Calculated properties

Calculations on In5PAs4 (I-4m2) with PET-OMAD-S (machine-learned potential) yield a c44 of 35.46 GPa, a polycrystalline Poisson's ratio ν (Hill average) of 0.295, a Vickers hardness predicted by an empirical model of 3.976 GPa, a polycrystalline P-wave velocity of 4.084 km s⁻¹, a polycrystalline shear wave velocity of 2.202 km s⁻¹ and an elastic Debye temperature θ_D of 242.0 K.
Calculations on the yttrium cobalt zinc carbide Y2CoZnC (P4/mmm) with PET-OMat-S (machine-learned potential) yield a c44 of 45.51 GPa, a polycrystalline Poisson's ratio ν (Hill average) of 0.270, a polycrystalline P-wave velocity of 5.505 km s⁻¹, a polycrystalline shear wave velocity of 3.093 km s⁻¹ and an elastic Debye temperature θ_D of 390.6 K.
With PET-OMAD-S+D3(BJ) (machine-learned potential), we obtain for the lithium aluminum iodide LiAlI4 (I-4) a c44 of 9.85 GPa, a polycrystalline Poisson's ratio ν (Hill average) of 0.309, a polycrystalline P-wave velocity of 2.102 km s⁻¹, a polycrystalline shear wave velocity of 1.105 km s⁻¹ and an elastic Debye temperature θ_D of 113.5 K.
With PET-OMAD-S (machine-learned potential), we obtain for the calcium magnesium antimonide CaMg2Sb2 (P-3m1) (external pressure of 6 GPa) a c44 of 40.91 GPa, a polycrystalline Poisson's ratio ν (Hill average) of 0.278, a polycrystalline P-wave velocity of 4.912 km s⁻¹, a polycrystalline shear wave velocity of 2.722 km s⁻¹ and an elastic Debye temperature θ_D of 310.3 K. In the lab, CaMg2Sb2 (P-3m1) at ambient pressure shows a longitudinal speed of sound of 4.33 km/s (polycrystal) and a transverse speed of sound of 2.716 km/s (polycrystal).
Calculations on intermetallic MnGaAl (P42/mmc) with SevenNet-l3i5 (machine-learned potential) yield a c44 of 47.33 GPa, a polycrystalline Poisson's ratio ν (Hill average) of 0.277, a polycrystalline P-wave velocity of 5.727 km s⁻¹, a polycrystalline shear wave velocity of 3.183 km s⁻¹ and an elastic Debye temperature θ_D of 419.4 K.
Calculations on TiSi4TaC6 (P3m1) with DFT-PBEsol yield a c44 of 56.82 GPa, a polycrystalline Poisson's ratio ν (Hill average) of 0.290, a polycrystalline P-wave velocity of 8.192 km s⁻¹, a polycrystalline shear wave velocity of 4.453 km s⁻¹ and an elastic Debye temperature θ_D of 658.0 K.
Calculations on In5As3Sb2 (R3m) with PET-OMAD-S (machine-learned potential) yield a c44 of 18.67 GPa, a polycrystalline Poisson's ratio ν (Hill average) of 0.299, a Vickers hardness predicted by an empirical model of 3.238 GPa, a polycrystalline P-wave velocity of 3.648 km s⁻¹, a polycrystalline shear wave velocity of 1.951 km s⁻¹ and an elastic Debye temperature θ_D of 207.2 K.
Calculations on Ga6N5As (P31m) with GFN1-xTB (tight binding) yield a c44 of 37.80 GPa, a polycrystalline Poisson's ratio ν (Hill average) of 0.269, a Vickers hardness predicted by an empirical model of 6.983 GPa, a polycrystalline P-wave velocity of 5.187 km s⁻¹, a polycrystalline shear wave velocity of 2.917 km s⁻¹ and an elastic Debye temperature θ_D of 397.7 K.
With PET-MAD-S 1.6+D3(BJ) (machine-learned potential), we obtain for NaLiCo2O4 (R-3m) (1 + 1 superlattice) a c44 of 71.40 GPa, a polycrystalline Poisson's ratio ν (Hill average) of 0.240, a polycrystalline P-wave velocity of 7.388 km s⁻¹, a polycrystalline shear wave velocity of 4.318 km s⁻¹ and an elastic Debye temperature θ_D of 698.4 K.
With PET-MAD-S 1.6 (machine-learned potential), we obtain for the titanium nitride Ti3N2 (R3m) (remark: doubtful: the cell is unstable against strain in DFT) a c44 of 54.08 GPa, a polycrystalline Poisson's ratio ν (Hill average) of 0.285, a polycrystalline P-wave velocity of 7.934 km s⁻¹, a polycrystalline shear wave velocity of 4.348 km s⁻¹ and an elastic Debye temperature θ_D of 644.0 K.
Calculations on Hg5S4Se (I-4) with PET-OMAD-S (machine-learned potential) yield a c44 of 22.47 GPa, a polycrystalline Poisson's ratio ν (Hill average) of 0.383, a polycrystalline P-wave velocity of 3.104 km s⁻¹, a polycrystalline shear wave velocity of 1.353 km s⁻¹ and an elastic Debye temperature θ_D of 153.6 K.
With PET-MAD-S 1.6 (machine-learned potential), we obtain for intermetallic Mg2RhAl3 (R-3m) a c44 of 66.27 GPa, a polycrystalline Poisson's ratio ν (Hill average) of 0.209, a polycrystalline P-wave velocity of 6.659 km s⁻¹, a polycrystalline shear wave velocity of 4.040 km s⁻¹ and an elastic Debye temperature θ_D of 520.1 K.
With PET-OMat-S (machine-learned potential), we obtain for the lithium lutetium telluride LiLuTe2 (P3m1) a c44 of 2.41 GPa and a polycrystalline Poisson's ratio ν (Hill average) of 0.365.
Calculations on the calcium mercury bromide CaHgBr2 (R-3m) with PET-MAD-S 1.6 (machine-learned potential) yield a c44 of 1.01 GPa, a polycrystalline Poisson's ratio ν (Hill average) of 0.261, a polycrystalline P-wave velocity of 1.619 km s⁻¹, a polycrystalline shear wave velocity of 0.921 km s⁻¹ and an elastic Debye temperature θ_D of 90.71 K.
Calculations on Mo4B2SnGe (P-6m2) with PET-MAD-S 1.6 (machine-learned potential) yield a c44 of 131.2 GPa, a polycrystalline Poisson's ratio ν (Hill average) of 0.251, a polycrystalline P-wave velocity of 6.184 km s⁻¹, a polycrystalline shear wave velocity of 3.566 km s⁻¹ and an elastic Debye temperature θ_D of 485.9 K.
With DFT-PBEsol, we obtain for the tin titanium fluoride SnTiF6 (Fm-3m) a c44 of 4.88 GPa and a polycrystalline Poisson's ratio ν (Hill average) of 0.367.
Calculations on AuBiO4 (I-4) with MACE-MPA-0 (machine-learned potential) (remark: doubtful: it relaxed to a cell whose proportions differ from the given one's by over 8%) yield a c44 of 7.03 GPa, a polycrystalline Poisson's ratio ν (Hill average) of 0.336, a polycrystalline P-wave velocity of 2.375 km s⁻¹, a polycrystalline shear wave velocity of 1.180 km s⁻¹ and an elastic Debye temperature θ_D of 151.5 K.
Calculations on Hf2Ta3VC6 (P-3m1) with SevenNet-l3i5 (machine-learned potential) yield a c44 of 193.5 GPa, a polycrystalline Poisson's ratio ν (Hill average) of 0.268, a polycrystalline P-wave velocity of 6.443 km s⁻¹, a polycrystalline shear wave velocity of 3.628 km s⁻¹ and an elastic Debye temperature θ_D of 535.3 K.
With PET-MAD-S 1.6+D3(BJ) (machine-learned potential), we obtain for Bi3AsSe3Te3 (R3m) a c44 of 20.20 GPa and a polycrystalline Poisson's ratio ν (Hill average) of 0.272.
Calculations on the rubidium gold silicide RbAu3Si (R3m) with DFT-PBEsol yield a c44 of 17.16 GPa, a polycrystalline Poisson's ratio ν (Hill average) of 0.371, a polycrystalline P-wave velocity of 3.038 km s⁻¹, a polycrystalline shear wave velocity of 1.377 km s⁻¹ and an elastic Debye temperature θ_D of 163.3 K.
Calculations on intermetallic Rh5Zn (P4/mmm) with SevenNet-0 (machine-learned potential) yield a c44 of 59.92 GPa, a polycrystalline Poisson's ratio ν (Hill average) of 0.387, a polycrystalline P-wave velocity of 4.784 km s⁻¹, a polycrystalline shear wave velocity of 2.056 km s⁻¹ and an elastic Debye temperature θ_D of 284.9 K.
Calculations on intermetallic CoPd3Ni4 (P4/mmm) with EAM (force field) yield a c44 of 80.29 GPa, a polycrystalline Poisson's ratio ν (Hill average) of 0.350, a polycrystalline P-wave velocity of 4.686 km s⁻¹, a polycrystalline shear wave velocity of 2.248 km s⁻¹ and an elastic Debye temperature θ_D of 323.3 K.
With SevenNet-l3i5 (machine-learned potential), we obtain for SrPdMg (P-6m2) a c44 of 15.62 GPa, a polycrystalline Poisson's ratio ν (Hill average) of 0.381, a polycrystalline P-wave velocity of 3.375 km s⁻¹, a polycrystalline shear wave velocity of 1.481 km s⁻¹ and an elastic Debye temperature θ_D of 165.2 K.
Calculations on Ti2V4CN5 (P3m1) with PET-OMat-S (machine-learned potential) yield a c44 of 166.7 GPa, a polycrystalline Poisson's ratio ν (Hill average) of 0.223, a polycrystalline P-wave velocity of 10.08 km s⁻¹, a polycrystalline shear wave velocity of 6.022 km s⁻¹ and an elastic Debye temperature θ_D of 950.9 K.